GGA-PBEsol predicts that Si has a volume per atom of 20.1 Å3/atom. Experiment gives it a volume of 20.02 Å³/atom (298 K, diffraction).
GGA-PBEsol gives a (101) slab of Zr2Si (space group I4/mcm) (6.2 Å thick layer) a nearest-neighbor distance averaged over all atoms of 2.702 Å, a slab thickness between the outermost nuclei of 4.586 Å and a shortest nearest-neighbor distance of 2.633 Å.